Computed values

Task: estimate the r2SCAN0 result for AlB2-type MnB₂.
Answer: heat of formation -0.2 eV per atom
Experiment gives it a formation enthalpy of -94.2 kJ/mol (298 K).

Q: What does optB86b-vdW give for HgCl₂ [Pnma]?
A: The heat of formation is -0.8 eV per atom.
Experimentally, it has a formation enthalpy of -224.3 kJ/mol (orthorhombic).

Task: estimate the PBE+D3 result for Na2In2GeS6 [Cc].
Answer: heat of formation -0.8 eV per atom

Q: What does BLYP give for thenardite-type Cd₂SiO₄?
A: The volume per atom is 14 Å3/atom.

Q: What does rVV10 give for blue vitriol (CuSO₄·5H₂O)?
A: The heat of formation is -1.1 eV per atom.
In experiments on it, the formation enthalpy is -2280 kJ/mol for CuSO4(H2O)5, or -1.125 eV/atom (triclinic).

Q: What does vdW-DF2 give for beta1-Ni₃Si?
A: The isotropic shear modulus is 76.1 GPa, the Young's modulus of a randomly oriented polycrystal is 198 GPa, the aggregate Poisson's ratio is 0.303, the elastic stiffness constant C11 is 242 GPa, the elastic stiffness constant C12 is 131 GPa and the elastic stiffness constant C13 is 131 GPa.
In experiments on Ni3Si (Pm-3m), the Young's modulus is 139.3 GPa.

Task: estimate the LAK result for TeCl₄ [C2/c].
Answer: volume per atom 30 Å3/atom
In experiments on it, the volume is 30.23 Å³/atom (diffraction).

Task: estimate the SCAN result for Lu₅Ge₃ [P6₃/mcm].
Answer: volume per atom 22 Å3/atom

Task: estimate the B3LYP result for modified-fluorite RuO₂ (remark: in its own antiferromagnetic order).
Answer: magnetization M 0.0 Bohr magnetons per atom

Q: What does revPBE+D3 give for zinc-blende HgSe [F4̄3m]?
A: The bulk modulus K is 49 GPa.
In experiments on it, the bulk modulus is 51.6 GPa (zinc blende, high-pressure elastic constant measurement).

Task: estimate the r²SCAN result for SnTi₂C MAX phase.
Answer: isotropic shear modulus 99.8 GPa, Young's modulus of a randomly oriented polycrystal 243 GPa, aggregate Poisson's ratio 0.218, elastic stiffness constant C11 277 GPa, elastic stiffness constant C12 84.7 GPa and elastic stiffness constant C13 73.4 GPa
Experiment gives SnTi2C (P63/mmc) a shear modulus of 83.9 GPa, a Young's modulus of 207.4 GPa and a Poisson's ratio of 0.24.

Q: What does CAM-B3LYP give for Mn₂BaAs₂ [I4/mmm] (on the r2SCAN structure)?
A: The computed minimum direct energy gap is 3.87 eV.

Q: What does PBE0 give for AuIn2 [Fm-3m]?
A: The isotropic shear modulus is 21.8 GPa, the Young's modulus of a randomly oriented polycrystal is 58.2 GPa, the aggregate Poisson's ratio is 0.338, the elastic stiffness constant C11 is 83.4 GPa, the elastic stiffness constant C12 is 48.1 GPa and the elastic stiffness constant C13 is 48.1 GPa.

Task: estimate the r²SCAN result for sursassite Mn₂Al₃Si₃O₁₄H₃.
Answer: volume per atom 9 Å3/atom
Experimentally, Mn2Al3Si3O14H3 (P21/m) has a volume of 9.33 Å³/atom (diffraction).

Q: What does PBEsol give for cubic perovskite TiCaO₃?
A: The a is 3.841 Å.
Measurements on TiCaO3 (Pm-3m) find a = 3.85 Å (cubic perovskite, pseudocubic).

Q: What does HSE06+D3 give for CuBa₂TeO₆ [C2/m]?
A: The heat of formation is -2.0 eV per atom.

Q: What does r2SCANh give for NbTbBa₂O₆ [I4/m] (remark: of the electrons alone, at long wavelengths)?
A: The refr. index is 2.07 and the birefringence Δn is 0.0124.

Task: estimate the PBEsol, Reuss's bound at 300 K, on the crystal relaxed again in that result for diaspore (AlO₂H) [Pnma].
Answer: bulk modulus K 154 GPa
Measurements on it find a bulk modulus of 145.3 GPa (ultrasonics by Haussühl).

Task: estimate the r2SCAN0 result for Na2CdSnS4 [C2].
Answer: heat of formation -1.0 eV per atom

Task: estimate the r2SCAN0 result for PdSe [P42/mbc].
Answer: volume per atom 20 Å3/atom
As measured, it has a volume of 19.50 Å³/atom (153 K, diffraction).

Task: estimate the r²SCAN result for InCl3 [C2/m].
Answer: cohesive energy per atom 2.97 eV per atom
As measured, it has a cohesive energy of 2.92 eV per atom (heats of formation).

Task: estimate the PBE result for RhSb3 [Im-3].
Answer: elastic stiffness constant C33 172 GPa, elastic stiffness constant C44 45.6 GPa and elastic stiffness constant C66 45.6 GPa

Q: What does PBEsol give for pyrite-type MnS₂?
A: The a is 5.436 Å.
Experimentally, it has a = 6.109 Å (cubic).

Q: What does LAK give for β-NaFeO2-type ZnGeN₂?
A: The volume per atom is 12 Å3/atom.
In the lab, it shows a volume of 11.40 Å³/atom (diffraction).